We ran r2SCAN meta-GGA on NaKIn2O2 in Cm and found that its average volume per atom is 20.9 Å³ per atom.
When Pb2SnCd2Se5 in I4mm, No. 107 is calculated with PET-OMat-S (machine-learned potential), the average volume per atom is 27.3 Å³ per atom.
When CuAlSSe in Pc, No. 7 (P1 ordered phase, 50% dissimilar pairs) is calculated with SevenNet-l3i5+D3(BJ) (machine-learned potential), the average volume per atom is 19.6 Å³ per atom.
We ran DFT (PBEsol) on Be2Zn3Se5 in R3m and found that its average volume per atom is 20.2 Å³ per atom.
We ran Stillinger-Weber (force field) on Cd6S2Se3Te in Cm, No. 8 ((001)-plane biaxial strain: +1.6%) and found that its average volume per atom is 28.2 Å³ per atom.
When NiVO4 in C2/m, No. 12 is calculated with MACE-MPA-0 (machine-learned potential), the average volume per atom is 11.7 Å³ per atom.
We ran CHGNet 0.3.0 (machine-learned potential) on TiAg3 in I4/mmm and found that its average volume per atom is 17.7 Å³ per atom.
We ran MS0 on anti-CdI2-type Ti2O in P-3m1 (-3% uniaxial strain along [1-100]) and found that its average volume per atom is 12.0 Å³ per atom.
When BaIn6Si2 in P4/mmm, No. 123 is calculated with optPBE-vdW, the average volume per atom is 27.6 Å³ per atom.
When Ag4Au5Mn in P2/m, No. 10 is calculated with HSEsol (remark: not the ground state), the average volume per atom is 16.8 Å³ per atom.
We ran revTPSS on MgPtGa in P-6m2, No. 187 (remark: doubtful: the cell isn't fully relaxed) and found that its average volume per atom is 16.1 Å³ per atom.
When Cd3Dy in I4/mmm, No. 139 is calculated with SevenNet-l3i5 (machine-learned potential) (remark: doubtful), the average volume per atom is 23.3 Å³ per atom.
When V6WMn in Cmmm is calculated with r2SCAN meta-GGA, the average volume per atom is 13.2 Å³ per atom.
When B2 MnPd ((001)-plane biaxial strain: -1.2%) is calculated with r2SCAN meta-GGA (remark: not the ground state), the average volume per atom is 15.2 Å³ per atom. In the lab, unstrained MnPd (Pm-3m) shows a volume of 15.63 Å³/atom (diffraction).
When PdPtSi2 in P4mm, No. 99 (under uniaxial strain of -1% in the [100] direction) is calculated with HSE06 hybrid DFT, the average volume per atom is 14.2 Å³ per atom.
We ran DFT (PBEsol) on Nb2Os3Sn2 in R3m and found that its average volume per atom is 17.6 Å³ per atom.
When Ti3PtAu2 in P4/mmm, No. 123 is calculated with MACE-MPA-0 (machine-learned potential), the average volume per atom is 16.9 Å³ per atom.
When rhombohedral Lu6MoO12 in R-3 is calculated with HSE06 hybrid DFT, the average volume per atom is 12.8 Å³ per atom.
When MoRh6Sn in P4/mmm, No. 123 ((001)-plane biaxial strain: -2%) is calculated with DFT (PBEsol), the average volume per atom is 14.1 Å³ per atom.
We ran PET-OMat-S (machine-learned potential) on ZrAg3 in Pm-3m, No. 221 and found that its average volume per atom is 19.5 Å³ per atom.
When Fe7Ge in I4/mmm, No. 139 is calculated with DFT (PBEsol), the average volume per atom is 11.3 Å³ per atom.
We ran DFT (PBEsol) on MoCrIr6 in P4/mmm (-3% uniaxial strain along [100]) and found that its average volume per atom is 13.7 Å³ per atom.
We ran vdW-DF3-opt1 on Bi2InS4Cl in C2/m, No. 12 and found that its average volume per atom is 22.9 Å³ per atom.
When Cs2HfBr5I in I4mm, No. 107 is calculated with r2SCAN+rVV10, the average volume per atom is 36.4 Å³ per atom.
When NiAu3In in I4mm, No. 107 (under 20 GPa) is calculated with DFT (PBEsol), the average volume per atom is 14.8 Å³ per atom.
When TiTaFeCo in F-43m, No. 216 is calculated with DFT (PBEsol), the average volume per atom is 13.3 Å³ per atom.
When FeIn3 in P42/mnm is calculated with r2SCAN meta-GGA (remark: doubtful: a missing or small moment may come from starting with too little spin, or none), the average volume per atom is 20.8 Å³ per atom.
When In4AlGa5As8Bi2 in C2, No. 5 is calculated with PET-MAD-S 1.6 (machine-learned potential), the average volume per atom is 26.8 Å³ per atom.
We ran HSE06+D3(BJ) on ordered SiS1.5Se0.5 in Fmm2, No. 42 (under 12 GPa) and found that its average volume per atom is 14.6 Å³ per atom.
When In3GaTe2S2 in F222 (at 4.5 GPa) is calculated with WC (remark: doubtful: the k-mesh, or the interpolation on it, may be too coarse), the average volume per atom is 23.9 Å³ per atom.
We ran DFT (PBEsol) on ZrPtAl in P-62m, No. 189 and found that its average volume per atom is 17.4 Å³ per atom.
When Co2PtNiSi2 in P-4m2, No. 115 is calculated with rSCAN, the average volume per atom is 12.8 Å³ per atom.